Computed values

Crystal	Space group	System	Theory	Mean atomic volume [A^3/atom]	measured
FeB-type hafnium monosilicide	-	+0.5% (100) biaxial strain	HSE12s	17.1	unstrained HfSi (Pnma): volume = 16.97 Å³/atom (diffraction)
Hg2Zn2STe3	Pm	-	DFT (LDA)	28.2	-
Ba2Nb2O7	C2/m	at 16 GPa	BEEF-vdW	14.2	-
cubic Li₃N (trilithium nitride)	Pm-3m	under uniaxial strain of -1% in the [001] direction	BEEF-vdW	14.4	unstrained Li3N (P6/mmm): volume = 11.36 Å³/atom (diffraction)
rhombohedral Al₄InAsSb₄	R3m	under uniaxial strain of +1.5% in the [11-20] direction	CHGNet 0.3.0 (machine-learned potential)	29.6	-
tetragonal AlSr₂SbO₆	I4/m	-	PET-MAD-S 1.6 (machine-learned potential)	11.8	-
orthorhombic InCu₄La	Cmmm	-	PET-OMAD-S (machine-learned potential)	17.0	-
HfZr2NbN4	P3m1	-	N12	11.2	-
tetragonal Zn₂Cu₂CaB	P4/mmm	-	DFT-PBEsol	14.7	-
tetragonal AlCuZr₂	I4/mmm	-	AM05	17.7	-
Sr2Sb2O7	Imma	-	DFT-PBEsol	13.6	-
monoclinic Cd₃PbS₄	Cm	+1% (100) biaxial strain	hybrid DFT (HSE06)	26.9	-
cubic Ir₂HfSc	Fm-3m	-	SOGGA11	17.4	-
Hg4Cd3Se2Te5	R3m	-	Stillinger-Weber (force field)	32.1	-
monoclinic SnGe₂Te₃	Cm	-	PET-OMat-S (machine-learned potential)	30.3	-
rhombohedral NaBiS₂ (sodium bismuth disulfide)	R3m	-	DFT (r2SCAN)	24.4	-